We ran r²SCAN+rVV10 on SnPtS2Te2 in P3m1, #156 (remark: doubtful: it relaxed to a cell whose proportions differ from the given one's by over 8%) and found that its cell volume per atom is 25 A^3/atom. When Hf2Cu2Si2AsP in P4mm, #99 is calculated with r2SCAN, the cell volume per atom is 15 A^3/atom. Measurements on AlN (P63mc) find a band gap of 6.19 eV (7 K). When AlN in P42/mnm is calculated with DD-r²SCANH, the calculated electronic band gap is 6.2 eV. We ran DD-PBE0 on InNbO4 in Pnc2 and found that its calculated direct band gap is 5.306 eV. We ran PBEsol on Ge4STe3 in R-3m, #166 and found that its formation energy is -0.1 eV atom⁻¹. When VGa in Cmcm is calculated with WC, the DOS near E_F (about ±0.2 eV) is 0.564 states/eV per atom and the Fermi velocity averaged over the Fermi surface is 2.960 10⁵ m/s. We ran PBEsol on BaRh2Ge2 in I4/mmm and found that its DOS near E_F (about ±0.2 eV) is 0.291 states/eV per atom, its orientationally averaged unscreened plasma frequency is 3.336 eV, its intraband plasma energy for polarisation parallel to the basal plane is 2.846 eV, its c-axis Drude plasma frequency is 4.145 eV, its (ρλ)_avg over directions is 27.30 10⁻¹⁶ Ω m² and its ρλ perpendicular to the c-axis is 31.95 10⁻¹⁶ Ω m². We ran HSE06+D3(BJ) on 2H-TaS2 (ε_biax = -3% in the (0001) plane) and found that its DOS near E_F (about ±0.2 eV) is 0.560 states/eV per atom, its energy relative to the unstrained structure is 31.99 meV/atom and its avg. in-plane stress (+ = tension) is -10.04 GPa. We ran LAK on KLiSeO4 in F-43m, #216 (remark: doubtful) and found that its hole conductivity effective mass (directional harmonic mean) is 2.229 m_0. We ran r2SCAN on Nb3CoAl3Ge2 in P-62m, #189 and found that its ρ_calc is 6.872 g/cm^3, its nearest-neighbor distance averaged over all atoms is 2.519 Å, its unit-cell edge length a is 6.631 Å, its lattice constant c is 3.578 Å and its mean distance between the germanium site and the 9 closest atoms is 2.661 Å. Measurements on CdS (phase not stated) find a cohesive energy of 132 kcal/mol, or 2.86 eV per atom (four-coordinate structure). We ran AFQMC on cubic CdS in F-43m, #216 and found that its cohesive energy (E_coh) is 2.861 eV atom⁻¹. When Ga2AlNSb2 in P3m1, #156 is calculated with HSE06, the calculated electronic band gap is 0.0 eV. We ran r²SCANh on In3Ga5P2As6 in R3m, #160 (under +1.2% shear between [1-100] and [0001]) and found that its calculated direct band gap is 0.808 eV, its energy relative to the unstrained structure is 0.384 meV/atom and its shear stress is 0.426 GPa. When Mg2Al2S3Te2 in P-3m1, #164 is calculated with vdW-DF-cx, the lowest zone-center optical phonon frequency (negative if imaginary) is 32.10 cm-1. We ran rigid-ion Morse (force field) on BaCa2O3 in Immm, #71 (remark: without LO-TO splitting) and found that its highest Γ-point phonon frequency is 493 cm-1. We ran PBEsol on AgScSe2 in I-42d, #122 and found that its hole conductivity effective mass (directional harmonic mean) is 1.143 m_0, its Voigt–Reuss–Hill shear modulus is 6.66 GPa, its Young's modulus (Voigt–Reuss–Hill average) is 19.22 GPa, its second-order elastic constant C11 is 60.16 GPa and its second-order elastic constant C12 is 49.62 GPa. When CaAg2In in Fm-3m, #225 (at p = 6 GPa) is calculated with PET-MAD-S 1.6 (machine-learned potential), the cell volume per atom is 20 A^3/atom. We ran WC on InGa3P2As2 in P3m1, #156 (at p = 4 GPa) and found that its cell volume per atom is 22 A^3/atom. When Na2In2S3Te in C2, #5 is calculated with PBEsol, the formation energy is -0.8 eV atom⁻¹. When InGa3N4 in Amm2, #38 (ε_biax = -2% in the (001) plane) is calculated with GFN1-xTB (tight binding), the cell volume per atom is 14 A^3/atom. We ran HSE06 on Pb3ZnSTe3 in Amm2, #38 and found that its formation energy is -0.5 eV atom⁻¹. When BaMgAg2V2O8 in P-3, #147 (+1.5% strain applied along the [1-100] axis) is calculated with r2SCAN, the energy relative to the unstrained structure is 0.977 meV/atom and the uniaxial tensile stress (negative in compression) is 1.532 GPa. We ran HSE06 on K2TlCl3 in Immm, #71 and found that its distance from Tl to its farthest first-shell neighbor is 3.254 Å. We ran r2SCAN on AgYScAl in F-43m, #216 and found that its calculated electronic band gap is 0.0 eV. When SrPtPdGa2 in I-4m2, #119 is calculated with SOGGA, the cell volume per atom is 19 A^3/atom. We ran r2SCAN on Ba2CaNbO6 in C2/m, #12 (uniaxially strained by -4.5% along [100], zero transverse strain) and found that its DOS near E_F (about ±0.2 eV) is 0.938 states/eV per atom, its energy relative to the unstrained structure is 20.26 meV/atom and its uniaxial tensile stress (negative in compression) is -9.832 GPa. We ran r2SCAN on V3Mo2 in Fmmm, #69 and found that its DOS near E_F (about ±0.4 eV) is 1.032 states/eV per atom and its max. Γ phonon freq. (computed cell) is 294.9 cm-1. We ran MACE-MPA-0 (machine-learned potential) on Rb2SeBr4I2 in C2/m, #12 and found that its lowest zone-center optical phonon frequency (negative if imaginary) is 26.01 cm-1. When SrCaS2 in R-3m, #166 is calculated with PBEsol, the hole conductivity effective mass (directional harmonic mean) is 0.486 m_0, the Voigt–Reuss–Hill shear modulus is 37.61 GPa, the Young's modulus (Voigt–Reuss–Hill average) is 92.54 GPa, the second-order elastic constant C11 is 103.9 GPa and the second-order elastic constant C12 is 29.71 GPa. Experimentally, Al4CO4 (Cmc21) has a volume of 12.46 Å³/atom (diffraction). We ran HISS on Al4CO4 in I-4 and found that its cell volume per atom is 12 A^3/atom. We ran LDA on Sc2Ni2Ge in Immm, #71 (ε_biax = +3% in the (010) plane) and found that its cell volume per atom is 15 A^3/atom. When Sc2Hf2O7 in C2/m, #12 is calculated with PBEsol, the formation energy is -3.5 eV atom⁻¹.